First-principles data

PBE+U predicts that BaMn4InO7 [Cmc2_1] has a total magnetic moment per atom of 0.0 Bohr magnetons per atom.
rev-vdW-DF2 gives Ge2VSbTe5 [P3m1] (-1.5% biaxial strain in the (0001) plane) a total magnetic moment per atom of 0.2 Bohr magnetons per atom.
PBE+U gives HgNiC2O6 [R-3] a total magnetic moment per atom of 0.2 Bohr magnetons per atom.
PBE+U gives CaNiVO4 [Pmmn] a total magnetic moment per atom of 0.4 Bohr magnetons per atom.
In the lab, MnPt3 (Pm-3m) shows a saturation moment per atom of 1.01 μB. PBE predicts that L12 MnPt3 has a total magnetic moment per atom of 1.1 Bohr magnetons per atom.
PBE predicts that TaCrCu6 [P2_1/m] has a total magnetic moment per atom of 0.0 Bohr magnetons per atom.
PBEsol predicts that Mn2HfTiO6 [R3] (under biaxial strain of +1% in the (0001) plane, other dimensions fixed) has a total magnetic moment per atom of 0.0 Bohr magnetons per atom.
PBEsol gives Fe2Co [Fmmm] (-0.75% (010) biaxial strain) a total magnetic moment per atom of 2.2 Bohr magnetons per atom.
PBE gives EuPd2Ge2 [P4/nmm] (-1.5% biaxial strain in the (110) plane) a total magnetic moment per atom of 1.4 Bohr magnetons per atom.
Measurements on Fe0.5Ni0.5 (alloy, Fm-3m) find a saturation moment per atom of 1.69 μB (experimental value quoted from Swartzendruber et al.). PBE gives L10 NiFe [P4/mmm] a total magnetic moment per atom of 1.6 Bohr magnetons per atom.
PBEsol gives orthorhombic LuCrO3 (remark: not the ground state) a total magnetic moment per atom of 0.6 Bohr magnetons per atom.
In the lab, CrAs (zincblende, F-43m) shows a saturation moment per atom of 1.5 μB (film, 300 K, epitaxial on GaAs(001), field in plane, SQUID magnetometry). r²SCAN predicts that CrAs [P63/mmc] has a total magnetic moment per atom of 1.5 Bohr magnetons per atom.
r²SCAN predicts that HfV [P-6m2] has a total magnetic moment per atom of 0.7 Bohr magnetons per atom.
PBE predicts that KFe2S6 [Fd-3m] (at 8 gigapascals) (remark: not the ground state) has a total magnetic moment per atom of 0.3 Bohr magnetons per atom.
In the lab, BaRuO3 (Pm-3m) shows a saturation moment per atom of 0.16 μB (3C cubic perovskite). r²SCAN gives cubic perovskite BaRuO3 [Pm-3m] (remark: doubtful) a total magnetic moment per atom of 0.5 Bohr magnetons per atom.
vdW-DF-C09 predicts that Pb2FeTaO6 [Fm-3m] has a total magnetic moment per atom of 0.5 Bohr magnetons per atom.
SCAN gives CrAlO2Cl2 [Pmm2] (+1.5% [010] uniaxial strain) a total magnetic moment per atom of 0.5 Bohr magnetons per atom.
PBEsol gives MnPtPdNi [Pmmm] a total magnetic moment per atom of 1.1 Bohr magnetons per atom.
PBE predicts that Pr3AlC [Pm-3m] has a total magnetic moment per atom of 1.2 Bohr magnetons per atom.
PBE+U predicts that Sr2MnGaF9 [P2_1] has a total magnetic moment per atom of 0.4 Bohr magnetons per atom.
PBE gives TiNb2TaO8 [Pm] a total magnetic moment per atom of 0.1 Bohr magnetons per atom.
RPBE gives Mn4GeS8 [F-43m] a total magnetic moment per atom of 0.3 Bohr magnetons per atom.
rev-vdW-DF2 predicts that VSnHfSe6 [P3m1] (on the lattice of VSnPtSe6) has a total magnetic moment per atom of 0.1 Bohr magnetons per atom.
AM05 predicts that Rb2MnF6 [Fm-3m] (+0.8% (111) biaxial strain) has a total magnetic moment per atom of 0.3 Bohr magnetons per atom.
SCAN predicts that EuGeN2 [P3m1] has a total magnetic moment per atom of 1.7 Bohr magnetons per atom.
revTPSS predicts that MnAl [Pm-3m] (in the unit cell of MnFe) has a total magnetic moment per atom of 0.9 Bohr magnetons per atom.
AM05 gives MnFe2 [Fmmm] a total magnetic moment per atom of 1.6 Bohr magnetons per atom.
LDA gives Ba2GaFeO4F2 [I4/mmm] a total magnetic moment per atom of 0.4 Bohr magnetons per atom.
PBE gives Co3Sn2 [R-3m] a total magnetic moment per atom of 0.3 Bohr magnetons per atom.
Measurements on KCrSe2 (R-3m) find a saturation moment per atom of 0.6825 μB (in a saturating field, 2 K, vibrating-sample magnetometry). PBEsol predicts that KCrSe2 [R-3m] has a total magnetic moment per atom of 0.8 Bohr magnetons per atom.
PBE gives CoNiAl2 [P4/mmm] (under +3% shear between [100] and [001]) a total magnetic moment per atom of 0.1 Bohr magnetons per atom.
PBEsol+U gives MnHfO3 [R3c] (-0.75% (0001) biaxial strain) a total magnetic moment per atom of 0.0 Bohr magnetons per atom.